Simulation summary

Experiment gives MgCN2 (R-3m) a = 3.273, c = 14.128 Å (powder X-ray diffraction). At the HSE06 level, MgCN2 [R-3m] shows a unit-cell parameter a of 3.275 Å, a lattice parameter c of 14.09 Å, a calculated density of 2.448 g/cc and an average distance from each atom to its closest neighbor of 1.465 Å.
At the r2SCAN+SOC level, ordered Na2Al0.5In0.5I3 [C2/m] shows a hole eff. mass (directional harmonic avg.) of 0.509 m_e and an alloy formation enthalpy from the Immm parent compounds Na2AlI3 and Na2InI3 of 0.596 meV atom⁻¹.
According to LDA, CdAg [I41/amd] has an electronic DOS in a window of about ±0.2 eV centered on the Fermi energy of 0.258 states/eV per atom.
According to r2SCAN, CaN6 [P21/m] has a calculated band gap of 3.86 eV.
At the PBEsol level, Ta3Nb3Ru2 [I4mm] shows a V/N of 16.5 Å^3/atom.
At the r2SCAN level, MgPbSn2Te4 [P2/m] shows a shortest bond length from Pb to its first coordination sphere of 3.197 Å and a longest center-to-vertex distance in the Pb coordination polyhedron of 3.204 Å.
According to r2SCAN, ordered AgCd0.5Zn1.5AlS4 [P1] has a calculated band gap of 2.44 eV.
According to PBEsol, Nb2ZnC [P63/mmc] (+2% biaxial strain in the (10-10) plane, other dimensions held) has an electronic DOS in a window of about ±0.2 eV centered on the Fermi energy of 0.402 states/eV per atom, a strain energy of 13.60 meV atom⁻¹ and an average in-plane normal stress (+ tensile, − compressive) of 7.194 GPa.
According to HSE06, La4NAsSb2 [P2/m] (remark: without LO-TO splitting) has a highest-frequency Γ mode without LO–TO splitting of 248 cm^-1.
At the HSE06 level, FeCu2Ga4 [I4/mmm] (on the lattice of FeCu2Al4) shows a calculated band gap of 0.00 eV.
According to PBEsol, Zr3CN2 [P-3m1] (on the lattice of Ti3CN2) has an electron-phonon resistivity at 300 K of 6.1 μΩ cm.
According to TASK, RuRh2Ag [P3m1] has an electronic DOS in a window of about ±0.2 eV centered on the Fermi energy of 1.272 states/eV per atom and an average Fermi velocity of 3.197 10⁵ m/s.
According to r2SCAN, In2AlSb3 [Cm] has a largest normal-mode wavenumber at the simulation cell's Brillouin-zone center of 300.6 cm^-1.
According to HSE06, ZrMg2Ga [I4/mmm] (remark: without LO-TO splitting) has a highest-frequency Γ mode without LO–TO splitting of 309 cm^-1.
According to r2SCAN, Au4AgSn3 [Pmm2] has a unit-cell parameter a of 4.318 Å, a calculated density of 11.70 g/cc and an average distance from each atom to its closest neighbor of 2.812 Å.
At the MACE-MPA-0 (machine-learned potential) level, Au2ZnSiS2Se2 [C2] shows a heat of formation of -0.30 eV per atom.
At the LDA level, InAl2PAs2 [P3m1] shows a V/N of 23.1 Å^3/atom.
According to r2SCAN, β-TeO3 (+1.6% biaxial strain in the (10-10) plane) has a minimum optical phonon frequency ω_min at the Γ point (imaginary modes negative) of 214.3 cm^-1, an ε_∞ (isotropic average) of 4.659 and a static refractive index n(0) averaged over directions of 2.159.
At the PET-OMat-S (machine-learned potential) level, NaNiO2 [P21/c] (+1.5% shear strain between [100] and [010]) (remark: without LO-TO splitting) shows a highest-frequency Γ mode without LO–TO splitting of 550 cm^-1.
At the PBEsol level, HfTaWMo [Pm] (on the lattice of TiTaWMo) shows an electronic DOS in a window of about ±0.2 eV centered on the Fermi energy of 0.915 states/eV per atom, an average Fermi velocity of 4.698 10⁵ m/s, a Drude ħω_p (rms average over x, y and z) of 7.062 eV and a direction-averaged ρλ of 6.221 10⁻¹⁶ Ω m².
According to HISS, BeHg2Te3 [Cmc21] has an electron effective mass m* of 0.10 m_e.
According to LDA, Ti2N [P-3m1] has an electronic DOS in a window of about ±0.2 eV centered on the Fermi energy of 1.050 states/eV per atom and an average Fermi velocity of 2.178 10⁵ m/s.
At the PBEsol level, B2Al4P3As3 [P3m1] shows a V/N of 18.5 Å^3/atom.
According to rVV10, TiZrTaS6 [P3m1] (remark: without LO-TO splitting) has a highest-frequency Γ mode without LO–TO splitting of 362 cm^-1.